DFT results

Crystal & Space group & Case & Theory & Remark & Result & experiment \\
\hline
cubic WRu₂Cu & Fm-3m & - & HISS & - & density of states within about 0.2 eV of the Fermi energy 0.560 states/eV per atom; mean Fermi velocity ⟨v_F⟩ 4.772 10⁵ m/s & - \\
RbCsMgBrCl3 & I4mm & - & HSE06 & doubtful: it includes the strain energy of another functional's geometry & mixing energy relative to RbCsMgCl₄ and RbCsMgBr₄ in the I4mm structure -8.486 meV/atom & - \\
monoclinic Mo₂WRu₃Ni₆ & C2/m & - & PET-OMat-S (machine-learned potential) & - & lowest Γ-point phonon frequency excluding acoustic modes (imaginary reported as negative) 79.94 cm^-1 & - \\
CsRbAgSb & Ama2 & +3% biaxial strain in the (001) plane & PBEsol & doubtful & ε(0) 13.4 & - \\
tetragonal ScAu₄ & I4/m & - & HSE06 & - & density of states within about 0.2 eV of the Fermi energy 0.231 states/eV per atom & - \\
orthorhombic Hf₃TaPd₂Sb₆ & Fmm2 & - & HSE06 & - & volume 21.5 Å^3/atom & - \\
monoclinic Pb₃HgTe₄ & Pm & - & r2SCAN & - & volume 40.8 Å^3/atom & - \\
PbO & P42/mnm & - & HSE06 & - & theoretical smallest direct gap 0.625 eV & PbO (P4/nmm): smallest direct gap 2.84 eV (300 K, optical absorption) \\
orthorhombic WZr₃C₄ & Amm2 & - & PBEsol & - & formation energy from the elements -0.08 eV/atom & - \\
orthorhombic GeSn₂SiO₈ & Cmm2 & on the lattice of HfSn2SiO8 & PBEsol & - & theoretical band gap 0.68 eV & - \\
rhombohedral H₆O₂ICl & R3m & - & rVV10 & without LO-TO splitting & highest optical phonon frequency at Γ 2899 cm^-1 & - \\
InAl4N2P3 & R3m & - & SevenNet-l3i5 (machine-learned potential) & - & formation energy from the elements -0.51 eV/atom & - \\
ScTi3N4 & Pm-3m & on the lattice of ScHf3N4 & PBEsol & - & density of states within about 0.2 eV of the Fermi energy 0.492 states/eV per atom & - \\
tetragonal MnCuAl & P4/nmm & - & r2SCAN & - & density of states within about 0.2 eV of the Fermi energy 0.624 states/eV per atom & - \\
tetragonal Ag₂HgGeTe₄ & I-42m & +0.5% biaxial strain in the (100) plane & r2SCAN & without LO-TO splitting & highest optical phonon frequency at Γ 218 cm^-1 & - \\
monoclinic ordered Zr₀.₅Ti₀.₅Si & P2₁/m & - & PBEsol & - & density of states within about 0.2 eV of the Fermi energy 0.298 states/eV per atom; shear modulus (VRH average) 98.93 GPa; Young's modulus (Voigt–Reuss–Hill average) 243.9 GPa; energy difference ΔE with respect to the Pmn21 phase 16.12 meV/atom; Poisson's ratio ν_H in the Hill approximation 0.233; polycrystalline longitudinal sound velocity 7.480 km s⁻¹ & - \\
monoclinic PdSiS₄ & C2/m & - & r2SCAN+D3(BJ) & without LO-TO splitting & highest optical phonon frequency at Γ 456 cm^-1 & - \\
trigonal SrCd₂Bi₂ & P-3m1 & - & BEEF-vdW & - & lowest Γ-point phonon frequency excluding acoustic modes (imaginary reported as negative) 32.68 cm^-1 & - \\
tetragonal ScGe₂NbO₈ & I-4 & - & CAM-B3LYP & - & theoretical smallest direct gap 7.892 eV; shear modulus (VRH average) 95.94 GPa; Young's modulus (Voigt–Reuss–Hill average) 252.5 GPa; stiffness matrix element C11 460.9 GPa; stiffness matrix element C12 184.4 GPa; stiffness matrix element C13 134.7 GPa & - \\
tetragonal AuAgCu₂ & I4/mmm & - & HSE06 & - & theoretical band gap 0.00 eV & - \\
NbMoB2 & Pmc21 & - & PBEsol & - & density of states within about 0.2 eV of the Fermi energy 0.417 states/eV per atom; shear modulus (VRH average) 189.0 GPa; Young's modulus (Voigt–Reuss–Hill average) 469.0 GPa; Poisson's ratio ν_H in the Hill approximation 0.241; polycrystalline longitudinal sound velocity 8.229 km s⁻¹; transverse elastic wave velocity in the polycrystal 4.807 km s⁻¹ & - \\
rhombohedral Ba₃GeS₄O & R3m & - & mBEEF & - & volume 29.4 Å^3/atom & - \\
rhombohedral B₃Al₂As₄Sb & R3m & - & PET-OMat-S (machine-learned potential) & - & volume 18.6 Å^3/atom & - \\
monoclinic PbHfO₃ & P2₁/m & - & HSE06 & - & theoretical band gap 3.28 eV & PbHfO3 (perovskite, Pbam): band gap 3.4 eV (optical measurement) \\